| Crystal | Space group | Case | Functional | Remark | Result | experiment |
|---|---|---|---|---|---|---|
| orthorhombic ordered GaSb₀.₅As₀.₅ | Pmn2₁, #31 | - | PET-OMat-S (machine-learned potential) | - | volume 26.8 A^3/atom | - |
| orthorhombic LiZn₂ScO₄ | Ama2, #40 | - | rigid-ion Morse (force field) | doubtful: it relaxed to a cell whose proportions differ from the given one's by over 8% | Voigt–Reuss–Hill shear modulus 27.01 GPa; E_Hill 74.88 GPa; highest phonon frequency at q = 0 for the cell used in the calculation 743.5 cm⁻¹; ΔE vs. I-42m order 16.98 meV per atom; ν_H 0.386; longitudinal sound velocity v_l (polycrystalline) 5.881 km s⁻¹ | - |
| tetragonal NaHg₂GaO₄ | I-42m, #121 | - | DFT (PBEsol) | - | volume 15.3 A^3/atom | - |
| monoclinic Y₂SnTe₄ | Cm, #8 | - | GLLB-SC | - | m_e* 0.38 m₀ | - |
| trigonal CoAu₃Sn₄ | P-3m1, #164 | - | OFR2 | - | electronic density of states near the Fermi level (within about 0.2 eV) 0.436 states/eV per atom | - |
| LaScOS2 | P4/nmm | - | revPBE0 | - | calculated band gap 1.86 eV | - |
| C4H10N2O4 | P212121 | - | r2SCAN+D3(BJ) | - | volume 7.7 A^3/atom | volume = 8.11 Å³/atom (diffraction) |
| tetragonal ZrAgGe | I4/mmm, #139 | - | SCAN | doubtful: it includes the strain energy of another functional's geometry | formation enthalpy -0.57 eV per atom | - |
| trigonal MgZn₅S₄Se₂ | P3m1, #156 | at 3 GPa | HSE06 hybrid DFT | - | dilatation ΔV/V -4.225 % | - |
| tetragonal MgCu₂TiS₄ | I-4, #82 | - | r2SCAN meta-GGA | - | formation enthalpy -1.08 eV per atom | - |
| orthorhombic Hf₂ZrNi₄Ge₂Si₂ | Immm, #71 | - | PET-OMat-S (machine-learned potential) | - | bulk modulus K 159 GPa | - |
| orthorhombic Ni₆Pd₂Sn₃Sb | Pmm2, #25 | - | DFT-LDA | - | electronic density of states near the Fermi level (within about 0.4 eV) 0.644 states/eV per atom | - |
| hexagonal FeMg₆Ge₂ | P-62m, #189 | - | DFT (PBEsol) | - | magnetic moment per atom 0.16 Bohr magnetons per atom | - |
| rhombohedral In₃Ga₄NAs₆ | R3m, #160 | - | PET-OMat-S (machine-learned potential) | - | formation enthalpy -0.10 eV per atom | - |
| hexagonal rhodium monogermanide | P6₃mc, #186 | - | r2SCAN meta-GGA | - | calculated band gap 0.00 eV | RhGe (P213): band gap = 0 eV (metallic, no gap) |
| orthorhombic TaWMo₄CuIr | Pmm2, #25 | +3% biaxial strain in the (010) plane | HISS | - | calculated band gap 0.00 eV | - |
| orthorhombic CaPb₂Te₃ | Immm, #71 | - | DFT (PBEsol) | - | transverse wave speed c_T in a polycrystalline solid 1.860 km s⁻¹; Θ_D (elastic) 192.2 K | - |
| FrKNaSb | P-3m1 | - | r2SCAN meta-GGA | - | bulk modulus K 11 GPa | - |
| rhombohedral SrPdAs₂O₆ | R3m, #160 | - | rSCAN | - | formation enthalpy -1.33 eV per atom | - |
| tetragonal Pd₂Au₂Al | I4/mmm, #139 | - | r2SCAN meta-GGA | - | volume 15.6 A^3/atom | - |
| rhombohedral TiW₆Al | R-3m, #166 | - | PET-OMat-S (machine-learned potential) | - | volume 15.9 A^3/atom | - |
| Ca3MgS4 | Cmmm | - | AM05 | - | calculated band gap 2.43 eV | - |
| monoclinic SrGaTaS₅ | C2/c, #15 | - | r2SCAN meta-GGA | - | volume 23.4 A^3/atom | - |
| La2Cu2Au3 | C2/m | at 3 GPa | DFT-LDA | - | volume 19.0 A^3/atom | - |
| tetragonal Fe₆Pt₃PdNi₂ | P4/mmm, #123 | - | r2SCAN meta-GGA | - | magnetic moment per atom 1.78 Bohr magnetons per atom | - |
| IrNi6Cu | P4/mmm | - | r2SCAN+rVV10 | - | calculated band gap 0.00 eV | - |
| Ag5Cu4Ge2Sb | P3m1 | on the lattice of Ni5Cu4Ge2Sb | r2SCAN meta-GGA | - | electronic density of states near the Fermi level (within about 0.4 eV) 0.227 states/eV per atom | - |
| IrCo3 | Imm2 | - | DFT-LDA | - | formation enthalpy 0.02 eV per atom | - |
| cubic Cu₂FeAl | Fm-3m, #225 | - | DFT (PBEsol) | not the ground state | formation enthalpy -0.03 eV per atom | - |
| orthorhombic ordered ZnSe₀.₁₂₅Te₀.₈₇₅ | Pmm2, #25 | +2.4% shear strain between [100] and [001] | r2SCAN meta-GGA | - | average nearest-neighbor distance ⟨d_NN⟩ 2.595 Å; shortest bond length from Zn to its first coordination sphere 2.493 Å; longest center-to-vertex distance in the Zn coordination polyhedron 2.661 Å | - |
| AgAu7CuSn2 | Cm | -0.75% uniaxial strain along [100] | DFT-LDA | - | electronic density of states near the Fermi level (within about 0.4 eV) 0.316 states/eV per atom | - |
| tetragonal plutonium hexaboride | P4/mmm, #123 | - | DFT (PBEsol) | - | Θ_D (elastic) 567.8 K | - |